Calculated properties

r2SCAN predicts that Mg<sub>2</sub>YPd<sub>2</sub> (space group I4/mmm, no. 139) has a lowest q = 0 optical phonon frequency ν<sub>opt</sub> (minus sign if imaginary) of 90.49 cm⁻¹.

r2SCAN gives AuCu<sub>2</sub>VSe<sub>4</sub> (space group P-42m, no. 111) a computed minimum direct energy gap of 1.083 eV.

Experiment gives unstrained Ba (Im-3m) a band gap of 0 eV (a metal, no gap). HSE06 predicts that Ba (space group Im-3m) (-1.5% biaxial strain in the (001) plane) has a computed electronic band gap of 0.0 eV.

PBEsol gives Zr<sub>4</sub>Ag<sub>3</sub>In (space group P4/mmm, no. 123) (remark: without LO-TO splitting) a highest optical phonon frequency at Γ of 212 cm⁻¹.

r2SCAN predicts that LaCuGa<sub>2</sub> (space group R-3m, no. 166) has a lowest q = 0 optical phonon frequency ν<sub>opt</sub> (minus sign if imaginary) of 93.69 cm⁻¹.

WC predicts that RuSn<sub>2</sub> (space group I4/mcm, no. 140) has an electronic DOS in a window of about ±0.4 eV centered on the Fermi energy of 0.681 states/eV per atom.

PET-OMat-S (machine-learned potential) predicts that V<sub>3</sub>Fe<sub>5</sub> (space group R32, no. 155) has an elastic stiffness constant C<sub>44</sub> of 87.67 GPa, a ν<sub>H</sub> of 0.291, a polycrystalline longitudinal sound velocity of 6.030 km s⁻¹, a S-wave velocity of the polycrystalline material of 3.275 km s⁻¹ and a Θ<sub>D</sub> (elastic) of 477.7 K.

PBEsol gives CrB-type yttrium monosilicide a volume of 21 Å³ per atom.

PBEsol gives Co<sub>3</sub>Pt<sub>6</sub>Cu<sub>2</sub>Ni (space group C2/m, no. 12) a computed electronic band gap of 0.0 eV.

r2SCAN gives NaBiSSe (space group R3m, no. 160) a lattice parameter a of 4.118 Å, a unit-cell parameter c of 20.67 Å, a ρ<sub>calc</sub> of 5.627 g/cc and a mean nearest-neighbor separation of 2.894 Å.

HSE06 predicts that K<sub>4</sub>Ca<sub>2</sub>Cd<sub>2</sub>Bi<sub>3</sub>Sb (space group Fmm2, no. 42) has a computed electronic band gap of 0.8 eV.

HSE06 gives Li<sub>2</sub>BaSbP (space group I4mm, no. 107) a computed electronic band gap of 0.5 eV.